Computed values

According to Stillinger-Weber (force field), Cd3S5SeZn3 [#8] ((001) in-plane biaxial strain of +0.5%) has a volume per atom of 22.9 Å³ per atom.
At the MACE-MPA-0 (machine-learned potential) level, ScPb2TaO6 [Pmm2] (-2% uniaxial strain along [001]) shows a volume per atom of 14.1 Å³ per atom.
According to MACE-MPA-0 (machine-learned potential), CaO6PbRu2 [#121] has a volume per atom of 12.3 Å³ per atom.
At the PET-OMAD-S+D3(BJ) (machine-learned potential) level, Li3As [P6/mmm] shows a volume per atom of 20.0 Å³ per atom. Experiment gives Li3As (P63/mmc) a volume of 16.27 Å³/atom (diffraction).
At the AM05 level, rock-salt VC [Fm-3m] shows a volume per atom of 8.7 Å³ per atom. Measurements on it find a volume of 9.14 Å³/atom (diffraction).
At the MACE-MPA-0 (machine-learned potential) level, Pb3Se2SnTe2 [#12] shows a volume per atom of 32.2 Å³ per atom.
According to DFT (PBE), Ga2La [#191] has a volume per atom of 24.1 Å³ per atom. When Ga2La (P6/mmm) is measured, the volume is 23.72 Å³/atom (293 K, diffraction).
At the MACE-MPA-0 (machine-learned potential) level, LuO8Ta2Y [#3] (uniaxially strained by -3% along [100]) shows a volume per atom of 12.8 Å³ per atom.
According to LAK, In3Pd [#221] has a volume per atom of 22.9 Å³ per atom.
At the DFT (PBEsol) level, Hf3O8Zr [#38] ((010) in-plane biaxial strain of +0.75%) shows a volume per atom of 11.0 Å³ per atom.
At the DFT (PBE) level, B2 CoGa [Pm-3m] (-0.8% uniaxial strain along [111]) shows a volume per atom of 11.9 Å³ per atom. When unstrained CoGa (Pm-3m) is measured, the volume is 11.92 Å³/atom (diffraction).
According to PET-OMAD-S (machine-learned potential), ScGaO3 [R3c] has a volume per atom of 10.6 Å³ per atom.